{"compound": "Pb2ZrSnO6 (lead zirconium tin oxide)", "space_group": "Amm2", "system": "(001) in-plane biaxial strain of -2%", "method": "GGA-PBEsol", "longest distance from Sn to its first shell of neighbours [Å]": 2.185, "strain normal to the (001) plane [%]": 2.401}
{"compound": "galena (lead sulphide)", "system": "(001) in-plane biaxial strain of +2.25%", "method": "MACE-MPA-0 (machine-learned potential)", "energy relative to the unstrained cell [meV/atom]": 9.779, "mean in-plane stress, positive in tension [GPa]": 2.392}
{"compound": "AlB3N2P2", "space_group": "P3m1", "method": "PBEsol+D3(BJ)", "density of states within about 0.2 eV of the Fermi level [states/eV per atom]": 0.226}
{"compound": "CuNi4GaSe8 (copper nickel gallium selenide)", "space_group": "F-43m", "system": "+1.5% equibiaxial strain in (110), other strain components zero", "method": "GGA-PBE", "density of states within about 0.4 eV of the Fermi level [states/eV per atom]": 0.596}
{"compound": "K2CuBiCl6 (potassium copper bismuth chloride)", "space_group": "Fm-3m", "method": "rev-vdW-DF2", "calculated band gap [eV]": 0.77}
{"compound": "NaPS3", "space_group": "C2/m", "method": "HSE", "calculated band gap [eV]": 3.00}
{"compound": "BaCoFeAs2 (barium cobalt iron arsenide)", "space_group": "I-4m2", "method": "GGA-PBEsol", "formation energy [eV/atom]": -0.64}
{"compound": "cubic indium(III) phosphide", "space_group": "F-43m", "method": "GGA-PBE", "volume [Å³/atom]": 26.3, "measured": "volume 25.03 Å³/atom (diffraction)"}
{"compound": "intermetallic V4Co3Ni5Sn4", "space_group": "P-43m", "method": "r²SCAN", "spin polarisation near the Fermi level [%]": 40.24, "largest spin moment on one atom [μB]": 1.759}
{"compound": "YGa2AlN4 (yttrium gallium aluminum nitride)", "space_group": "Pm", "method": "HSE06@PBE", "calculated band gap [eV]": 2.53}
{"compound": "tantalum(V) oxide (Ta2O5)", "space_group": "Pmm2", "system": "(001) in-plane biaxial strain of -0.8%", "method": "LDA", "calculated band gap [eV]": 2.00, "measured": "unstrained Ta2O5 (Amm2): band gap 4.0 eV (powder, diffuse reflectance)"}
{"compound": "NaLaSn2O6", "space_group": "C2/m", "method": "GGA-PBE", "density [g/cm³]": 4.529, "mean distance to the nearest neighbour [Å]": 2.076, "lattice constant a [Å]": 11.38, "lattice constant b [Å]": 5.730, "lattice constant c [Å]": 5.977, "β of the conventional cell [°]": 111.2}